Computed values

r-BN (R3m), sheet, 1 layer; rev-vdW-DF2; IP: 5.97 eV
TaNbSb2 (Imm2), (100) surface, 7.3 Å film; LDA; N(EF): 0.789 states/eV per atom
beta-GaAlO3, (100) face, 11.7 Å slab; PBE; calculated band-gap energy: 3.15 eV [experiment: GaAlO3 (alloy, R-3c): band gap 6.45 eV (film, XPS energy-loss onset)]
θ-TaN (No. 187), (11-20) face, 8.9 Å slab; WC; WF: 4.21 eV [experiment: TaN (phase not stated): work function 4.3 eV (film, approximate, gate metal)]
Cu3Al4 (No. 12); EAM (force field) (remark: doubtful: it relaxed to a cell whose proportions differ from the given one's by over 8%; without LO-TO splitting); ω_max(Γ): 374 cm⁻¹
C, two-dimensional structure; revPBE+D3(BJ) (remark: doubtful); WF: 4.14 eV
fcc Ag; PW91 (remark: doubtful); DOS near EF (about ±0.4 eV): 0.266 states/eV per atom
ZrGa3 (No. 139), (100) face, 7.7 Å slab; PBEsol; WF: 4.24 eV